With PET-OMat-S (machine-learned potential), we obtain for Sc2Ni2Sn (Immm) a Voigt–Reuss–Hill shear modulus of 33.10 GPa, an isotropic Young's modulus in the Voigt–Reuss–Hill (VRH) scheme of 89.88 GPa, a ν (Hill average) of 0.358, a longitudinal wave velocity of the polycrystalline aggregate of 4.897 km/s, a polycrystalline transverse sound velocity of 2.306 km/s and a Debye temperature ΘD from the average sound velocity of 298.2 K.

With r2SCAN meta-GGA, we obtain for zinc-blende SiC an a of 4.355 Å, a crystal density of 3.224 g cm⁻³, a mean nearest-neighbour (NN) spacing of 1.886 Å and an average nearest-neighbor distance around Si (CN = 4) of 1.886 Å. In experiments on it, a = 4.36 Å (β (cubic)) and the density is 3.22 g/cm³ (3C, 300 K).

Calculations on Nb2TaSi2 (P4/mbm) with SOGGA11 yield a theoretical bandgap of 0.00 eV.

With WC, we obtain for Tl2YbCl4 (I4/mmm) a theoretical bandgap of 0.28 eV.

Calculations on Ba3HfZrSnO9 (P3m1) with BLYP yield a formation energy per atom of -3.14 eV atom⁻¹.

Calculations on ZnAg2O2 (Ibam) with SevenNet-0 (machine-learned potential) (remark: without LO-TO splitting) yield a highest Γ-point phonon frequency of 588 cm-1.

With r2SCAN meta-GGA, we obtain for ordered Na0.5Li0.5CuS (Imm2) a theoretical bandgap of 0.93 eV.

With PBEsol+SOC, we obtain for AlAgSe2 (P6_3/mmc) a volume per atom of 22.8 Å³ per atom. Measurements on AlAgSe2 (I-42d) find a volume of 23.83 Å³/atom (diffraction).